{"formula": "tetragonal Hf2CoIn intermetallic", "sg": "P4/mmm", "xc": "DFT-PBEsol", "calculated E_gap [eV]": 0.00}
{"formula": "cubic indium aluminum oxide In3Al5O12", "sg": "Ia-3d", "xc": "DFT (r2SCAN)", "electron density-of-states effective mass [m_0]": 0.31, "hole density-of-states effective mass [m_0]": 20.91, "closest approach in energy of the next band to the lowest conduction band in the vicinity of the CBM [eV]": 1.91, "m*_e along the lightest axis [m_0]": 0.31, "heaviest principal electron mass [m_0]": 0.31, "abs(E_c↑ − E_c↓) [eV]": 0.00}
{"formula": "N-Nb2O5", "sg": "C2/m", "xc": "hybrid DFT (HSE06)", "calculated direct band gap [eV]": 3.48, "lab value": "Nb2O5 (orthorhombic T-phase, Pbam): band gap 3.42 eV (powder, UV-vis spectroscopy)"}
{"formula": "orthorhombic strontium indium selenide SrIn2Se4", "sg": "Fddd", "xc": "HSEsol", "magnetization M [μ_B/atom]": 0.00}